face-centered cubic Ir
functional: PBE
C44: 254.8 GPa
lab value: C44 = 270 GPa (0 K)

YInN₂ (#166)
functional: PET-MAD-S 1.6 (machine-learned potential)
C44: 67.36 GPa
Poisson's ratio (Voigt–Reuss–Hill average): 0.301
v_L (polycrystal): 6.464 km/s
v_t (polycrystal): 3.446 km/s
θ_D from the mean sound velocity: 481.4 K

MgI₂ (#166)
functional: PET-MAD-S 1.6+D3(BJ) (machine-learned potential)
C44: 6.01 GPa
Poisson's ratio (Voigt–Reuss–Hill average): 0.239

TiNb3Cu6Al2 (P-3m1)
functional: PET-OMat-S (machine-learned potential)
C44: 33.49 GPa
Poisson's ratio (Voigt–Reuss–Hill average): 0.398
v_L (polycrystal): 5.128 km/s
v_t (polycrystal): 2.111 km/s
θ_D from the mean sound velocity: 291.9 K